crystal & space group & system & theory & result & measured \\
\hline
monoclinic PbSnGe$_{3}$Si$_{3}$ & Pm, No. 6 & -0.8% (001) biaxial strain & PBEsol0 & total energy per atom referenced to zero strain 2.164 meV/atom; mean biaxial stress (tension positive) -1.804 GPa & - \\
monoclinic YSrO$_{4}$ & Cm, No. 8 & - & r2SCAN & G$_{H}$ 26.30 GPa; E$_{VRH}$ 71.72 GPa; ν (Hill average) 0.363; longitudinal wave velocity of the polycrystalline aggregate 5.195 km/s; polycrystalline transverse sound velocity 2.407 km/s; θ$_{D}$ from the mean sound velocity 329.8 K & - \\
GaAlBP3 & C2221 & - & PBEsol & electron band mass 0.35 m0 & - \\
orthorhombic Al$_{2}$NP & Pmn2$_{1}$, No. 31 & - & r2SCAN & density 2.802 g/cc; nearest-neighbor distance averaged over all atoms 2.017 Å; lattice constant a 3.428 Å; b-axis lattice constant 6.177 Å; c 5.537 Å; average Al-site bond length (first coordination sphere) 1.981 Å & - \\
tetragonal Cd$_{3}$FeSe$_{4}$ & P$\bar{4}$2m, No. 111 & - & r2SCAN & net spin moment 0.00 μB/atom & - \\
Cs2PdF6 & P-3m1 & at 10 GPa & PBEsol & ε$_{s}$ 5.1 & - \\
Zr2Pd4HgAu & Cmmm & - & PBEsol & longitudinal wave velocity of the polycrystalline aggregate 4.666 km/s; polycrystalline transverse sound velocity 2.378 km/s; θ$_{D}$ from the mean sound velocity 310.7 K & - \\
hcp titanium & - & uniaxially strained by +2% along [0001] & r2SCAN & e-ph resistivity at room temperature (I ∥ ab) 45.67 uOhm cm; phonon-induced electrical resistivity in the c direction at room temperature 43.28 uOhm cm; λ$_{e}$-ph 0.502; electronic mean free path at room temperature 3.064 nm & unstrained Ti (P63/mmc): resistivity 45.35 μΩ cm (single crystal, in the basal plane, 273 K), resistivity 48 μΩ cm (single crystal, along c, 273 K), electron–phonon coupling constant 0.38 (by McMillan's formula, from Tc and Debye temperature, mu* = 0.13) \\
LiBaAs & P63/mmc & - & PBEsol & average volume per atom 26.4 A^3/atom & - \\
Al3PSb2 & P3m1 & at 1.5 GPa & r2SCAN & average volume per atom 25.8 A^3/atom & - \\
tetragonal B$_{2}$PAs & P$\bar{4}$m2, No. 115 & - & TASK & calculated minimum direct band gap 1.575 eV & - \\
orthorhombic Bi$_{2}$In$_{3}$ScO$_{4}$ & Amm2, No. 38 & - & HSE06 & calculated E$_{gap}$ 0.00 eV & - \\